Calculated properties

1. orthorhombic TiFeAs (space group Pnma): r2SCAN+rVV10 cell volume per atom 14 Å^3/atom
2. tetragonal SrAg2O4 (space group I4_1/a): GGA-PBEsol magnetization M 0.0 μB per atom
3. tetragonal VMnSi4 (space group P4/mmm): GGA-PBE maximum magnetic moment on an individual atom 0.74 μ_B, μ_0M_s 0.00 T, absolute value of the spin polarization at E_F 0.0 %, FM stabilisation energy against the most favourable competing order -9 meV per magnetic atom
4. rhombohedral lithium bromide (space group R-3m): r2SCAN+D4 ΔH_f -1.7 eV per atom [measured: LiBr (Fm-3m): formation enthalpy -83.7 kcal/mol (single crystal, 298 K)]
5. orthorhombic Cs2MgTiSe4 (space group Fddd): GGA-PBE density 3.59 g/cm^3, formation energy with respect to competing phases -21 meV atom⁻¹, E_coh 3.64 eV per atom
6. trigonal Cr4ZnSb4Te (space group P3m1): r²SCAN density 6.56 g/cm^3, formation energy with respect to competing phases 33 meV atom⁻¹, E_coh 2.99 eV per atom, density of states at the Fermi level 0.37 per eV per atom
7. monoclinic BaCdSb (space group C2/m): r²SCAN magnetization M 0.0 μB per atom
8. monoclinic Y3Mn4ZnAl (space group C2/m): r2SCAN+rVV10 density of states at the Fermi level 0.635 per eV per atom
9. EuCl3 (space group P63/m): r²SCAN density 4.25 g/cm^3, E_coh 3.79 eV per atom [measured: density 4.41 g/cm³ (hexagonal, 298 K, X-ray density)]
10. orthorhombic Mn3Pd2F10 (space group Pnnm): r2SCAN+U fit to orders magnon bandwidth from energy mapping 100 meV, Curie–Weiss temperature Θ_CW from exchange parameters fitted to magnetic orderings -229 K, magnon velocity from energy mapping 4.4 km s⁻¹, molecular-field Néel point (fit to ordered spin states) 329 K
11. tetragonal Gd2Sb (space group I4/mmm): r²SCAN modulus of rigidity (G) 26 GPa, Young's modulus E 68 GPa
12. YZrFe4 (space group F-43m): r²SCAN maximum magnetic moment on an individual atom 2.56 μ_B, μ_0M_s 0.86 T, absolute value of the spin polarization at E_F 16 %
13. tetragonal CaRh2Ge2 (space group I4/mmm): r²SCAN modulus of rigidity (G) 63 GPa, Young's modulus E 160 GPa
14. alpha-Fe2O3 (space group R-3c), transition: Néel: r2SCAN linear response paramagnetic Curie temperature θ_p from linear-response theory -1241 K, linear-response magnon bandwidth W 151 meV, spin-wave velocity (linear response) 46.7 km s⁻¹ [measured: Curie-Weiss temperature -2000 K (hematite)]
15. chalcopyrite CuBSe2 (space group I-42d): r²SCAN density 5.71 g/cm^3, E_coh 3.97 eV per atom
16. orthorhombic caesium lead bromide (space group Cmcm): HSEsol cell volume per atom 37 Å^3/atom [measured: CsPbBr3 (Pnma): volume 39.66 Å³/atom (293 K, diffraction)]
17. tetragonal ordered PtCd0.5Zn0.5 (space group P4/mmm): r²SCAN ΔH_f -0.5 eV per atom
18. orthorhombic LiMnTe2 (space group Pna2_1): r²SCAN calculated band gap E_g 0.0 eV
19. MgGeN2 (space group I-42d): r2SCANh calculated band gap E_g 4.0 eV [measured: MgGeN2 (Pna21): band gap 4.28 eV (film, optical transmittance)]
20. VO2 (space group P21/c): r2SCAN+U maximum magnetic moment on an individual atom 0.80 μ_B, μ_0M_s 0.35 T, FM stabilisation energy against the most favourable competing order 14 meV per magnetic atom
21. rhombohedral Ge2SbTe2 (space group R3m): HSE calculated band gap E_g 0.3 eV
22. hexagonal MnFe3 (space group P6_3/mmc): GGA-PBE modulus of rigidity (G) 140 GPa, Young's modulus E 333 GPa
23. MnFeSb2 (space group P-3m1): GGA-PBE cell volume per atom 18 Å^3/atom
24. rhombohedral Na2GeTeO6 (space group R3): r²SCAN modulus of rigidity (G) 49 GPa, Young's modulus E 126 GPa